First-principles data

When MgSn5O6 [Cm] (at 10 GPa) is calculated with LDA, the theoretical energy gap is 0.00 eV. When ordered Hf₀.₅Ti₀.₅O₂ [P-4m2, tetragonal] is calculated with PBE, the theoretical energy gap is 2.46 eV. Experiment gives Hf0.5Ti0.5O2 (orthorhombic, Pbcn) an optical gap of 3.42 eV (film, as deposited, indirect allowed transition, XPS Hf:Ti 0.48:0.52, optical absorption). We ran r2SCAN on HfMoCN [R3m, rhombohedral] and found that its theoretical energy gap is 0.00 eV. We ran PBE on CuAu-ordered In₀.₅Ga₀.₅P [P-4m2, tetragonal] (+1.5% uniaxial strain parallel to [110]) and found that its theoretical energy gap is 0.92 eV. In the lab, unstrained In0.5Ga0.5P (alloy, F-43m) shows a band gap of 1.9 eV (295 K). We ran PBEsol on GaBN2 [P-6m2] and found that its theoretical energy gap is 2.24 eV. We ran TPSS on Hf2Cd [I4/mmm] (on the lattice of Ti2Cd) and found that its theoretical energy gap is 0.00 eV. When C54 TiSi2 [Fddd] (+2% uniaxial strain along [001]) is calculated with PBEsol, the theoretical energy gap is 0.00 eV. In experiments on unstrained TiSi2 (face-centred orthorhombic, Fddd), the band gap is 0 eV (a metal, no gap). When TiSiO4 [P2] (-3.6% uniaxial strain along [010], other dimensions held) is calculated with HSE06, the theoretical energy gap is 5.36 eV. When Pb₃Si₅ [Amm2, orthorhombic] (in the Sn₃Si₅ lattice) is calculated with r2SCAN, the theoretical energy gap is 0.00 eV. When YSc₃AlN₅ [R3m, rhombohedral] is calculated with HSEsol, the theoretical energy gap is 1.01 eV. We ran PBE on ordered CuIn₀.₂₅Ga₀.₇₅O₂ [P-3m1, trigonal] (+3% (0001) biaxial strain, out-of-plane dimension fixed) and found that its theoretical energy gap is 0.27 eV. We ran optB88-vdW on Pd₃Cu₃Sn₂ [R-3m, rhombohedral] and found that its theoretical energy gap is 0.00 eV. We ran HSE06@PBE on In₃BP₄ [P-43m, cubic] (under 2 GPa pressure) and found that its theoretical energy gap is 1.11 eV. When a nanosheet of ZrS₂ (biaxial in-plane strain ε = -0.75%) is calculated with GFN1-xTB (tight binding), the theoretical energy gap is 1.10 eV. When ordered Ga₀.₅Al₀.₅P₀.₃₇₅As₀.₆₂₅ [Pm, monoclinic] (-1.6% uniaxial strain parallel to [010]) is calculated with PBEsol, the theoretical energy gap is 1.02 eV. We ran PBEsol on TiHfCN [R-3m] (-1% uniaxial strain along [11-20]) and found that its theoretical energy gap is 0.00 eV.